AlB2-type CaGa2 (space group P6/mmm) was studied in revPBE, where its DOS near EF (about ±0.2 eV) equals 0.466 states/eV per atom and its average Fermi velocity equals 5.817 10⁵ m/s.

Within DFT (PBE), BiCoS3 (space group P4mm) (+1% uniaxial strain along [001]) is found to have a DOS near EF (about ±0.2 eV) of 0.776 states/eV per atom.

Si5C (space group No. 119) (+2% [001] uniaxial strain, lateral dimensions fixed) was studied in DFT (PBEsol), where its DOS near EF (about ±0.2 eV) equals 0.072 states/eV per atom.

InBSb2 (space group No. 115) was studied in DFT (PBE) (remark: doubtful), where its DOS near EF (about ±0.2 eV) equals 0.112 states/eV per atom.

NaCl-type thulium nitride was studied in DFT (PBE), where its DOS near EF (about ±0.2 eV) equals 3.506 states/eV per atom, its average Fermi velocity equals 0.724 10⁵ m/s, its spin polarization near the Fermi level equals -92.96 % and its largest on-site spin moment equals 1.715 μ_B.

Within PBE+D3(BJ), CoNbS4 (space group No. 187) is found to have a DOS near EF (about ±0.2 eV) of 0.766 states/eV per atom.

Within DFT (PBE), Sc2PtLi (space group No. 225) is found to have a DOS near EF (about ±0.2 eV) of 0.751 states/eV per atom and an average Fermi velocity of 2.342 10⁵ m/s.

SrSnBi2 (space group No. 139) (+1.6% [110] uniaxial strain) was studied in DFT (r2SCAN), where its DOS near EF (about ±0.2 eV) equals 0.550 states/eV per atom, its E_strained − E_unstrained equals 1.360 meV/atom and its axial stress under uniaxial loading (tensile positive) equals 0.639 GPa.

ZrCo3P2 (space group No. 191) was studied in DFT (r2SCAN), where its DOS near EF (about ±0.2 eV) equals 0.688 states/eV per atom, its spin polarization near the Fermi level equals 48.69 % and its largest on-site spin moment equals 0.434 μ_B.

Mn2PBr (space group No. 166) was studied in DFT (PBEsol) (remark: not the ground state), where its DOS near EF (about ±0.2 eV) equals 0.637 states/eV per atom, its average Fermi velocity equals 2.567 10⁵ m/s, its spin polarization near the Fermi level equals -22.97 % and its largest on-site spin moment equals 2.562 μ_B.

Measurements on Hf (P63/mmc) find a shear modulus of 54.7 GPa (298 K, ultrasonic interferometry) and a Young's modulus of 141 GPa (293 K). Within DFT (LDA), Hf (space group P6/mmm) is found to have a DOS near EF (about ±0.2 eV) of 0.804 states/eV per atom, an average Fermi velocity of 3.859 10⁵ m/s, a G_Hill of 63.20 GPa, a VRH Young's modulus of 162.0 GPa, an elastic stiffness coefficient c11 of 218.2 GPa and an elastic stiffness coefficient c12 of 90.60 GPa.

Within DFT (PBEsol), Pt2AgZn (space group No. 47) is found to have a DOS near EF (about ±0.2 eV) of 0.345 states/eV per atom, an average Fermi velocity of 7.970 10⁵ m/s, a G_Hill of 49.01 GPa, a VRH Young's modulus of 135.7 GPa, a νH of 0.384 and a polycrystalline longitudinal sound velocity of 4.072 km/s.

Within WC, ZrMoN2 (space group No. 187) is found to have a DOS near EF (about ±0.2 eV) of 0.519 states/eV per atom and an average Fermi velocity of 2.534 10⁵ m/s.

PdAuAg6 (space group No. 123) (biaxially strained by -1.6% in the (001) plane) was studied in WC, where its DOS near EF (about ±0.2 eV) equals 0.219 states/eV per atom.

Sn7Si (space group No. 8) (biaxially strained by -0.75% in the (001) plane) was studied in r²SCAN+D3(BJ), where its DOS near EF (about ±0.2 eV) equals 0.040 states/eV per atom.

Th2SbPTe2 (space group No. 115) (constrained to the Th2AsPTe2 lattice) was studied in DFT (r2SCAN), where its DOS near EF (about ±0.2 eV) equals 0.292 states/eV per atom.